Compound  Space group  Case  Theory  Result  lab value
RbCd(NO2)3  R3  -  HSE06  volume per atom 15 Å³/atom  volume = 14.11 Å³/atom (diffraction)
KTeSe  I-42d  -  r2SCAN+rVV10  ΔH_f -0.8 eV atom⁻¹  -
ScTiBe2Ge2  P6_3/mmc  -  r2SCAN  net magnetic moment μ 0.0 μB per atom  -
NaYO2  R-3m  temperature: 300, mass of: Na, mass: 39.1  Boltzmann equation in PET-MAD, on a structure that the potential relaxed and DFT didn't, with Na's mass set to 39.1  proportion of lattice thermal conductivity due to intermode tunnelling at 300 K (Boltzmann transport, ML interatomic potential, modified mass for one element) 3 %; Γ_4ph/Γ_total of heat-carrying modes (300 K, MLIP-based BTE, modified mass for one element) 19 %; Λ_50 at 300 K (phonon BTE, MLIP, mass of one element changed) 8.8 nm  -